PET-OMat-S (machine-learned potential) run on BaAu3Ga4 in P4/mmm finished: bulk modulus B0 = 61 GPa
RPBE run on indium monosulfide in F4̄3m, cubic (remark: doubtful: it includes the strain energy of another functional's geometry) finished: energy relative to the Pnnm phase = 215.3 meV atom⁻¹
HSE run on Mg2ZrTiO6 in I4/m finished: theoretical bandgap energy = 4.01 eV
RPBE run on ordered Ga₀.₅Al₀.₅P in P3m1, trigonal, ordered, space group P3m1, 50% unlike pairs finished: mean atomic volume = 21.6 Å^3/atom
GGA-PBE run on GeNiPdSi in Pmc2₁, orthorhombic, under biaxial strain of -1% in the (001) plane finished: a = 3.414 Å, unit-cell parameter b = 6.004 Å, unit-cell parameter c = 5.578 Å, ρ_calc = 7.723 g/cm^3, mean NN distance = 2.370 Å, d_min(Ni–first shell) = 2.351 Å
LDA run on h-boron nitride, under biaxial strain of -0.75% in the (0001) plane finished: theoretical bandgap energy = 3.46 eV [expt.: unstrained BN (hexagonal, P63/mmc): band gap 6.4 eV (approximate)]
MACE-MPA-0 (machine-learned potential) run on barium manganite in P6₃mc, hexagonal, under biaxial strain of +1.5% in the (0001) plane finished: mean atomic volume = 15.0 Å^3/atom [expt.: unstrained BaMnO3 (P63/mmc): volume 13.54 Å³/atom (diffraction)]
GGA-PBE run on Ag₂AuSn in Pm, monoclinic (remark: doubtful: it includes the strain energy of another functional's geometry) finished: formation energy from the elements = -0.03 eV atom⁻¹